monoclinic SrAgIn (space group C2/m); vdW-DF-cx; calculated band gap 0.00 eV
B3 AlAs, uniaxial [110] strain of +3%, laterally clamped; RS-DDH; calculated band gap 1.98 eV [experimental value: unstrained AlAs (F-43m): band gap 2.2 eV (0 K)]
trigonal RaSr2Se3 (space group P-3m1), (11-20) plane strained biaxially by +1%; vdW-DF2; calculated band gap 2.23 eV
orthorhombic BGaAl3As5 (space group Imm2); hybrid DFT (HSE06); calculated band gap 1.55 eV
KCdSbCl6 (space group P312); hybrid DFT (HSE06); calculated band gap 4.31 eV
trigonal NbWSi2C4 (space group P3m1); SG4; calculated band gap 0.00 eV
monoclinic Al2Ga2SnAs2Se (space group C2); hybrid DFT (HSE06); calculated band gap 1.36 eV
rhombohedral CsK2BiF6 (space group R3), at 3 gigapascals; GW (G₀W₀@r²SCAN); calculated band gap 7.72 eV
trigonal SrZnO2 (space group P3_121); r²SCAN+D4; calculated band gap 2.77 eV [experimental value: SrZnO2 (Pnma): band gap 3.95 eV (nanostructure, optical absorption edge)]
rhombohedral SrBiO3 (space group R-3); BLYP; calculated band gap 0.82 eV
Al3P2N (space group I-4m2); DFT (LDA); calculated band gap 0.85 eV
tetragonal ordered Mg0.5Hg0.5Si0.5Ge0.5As2 (space group I-4); DFT-PBEsol; calculated band gap 0.29 eV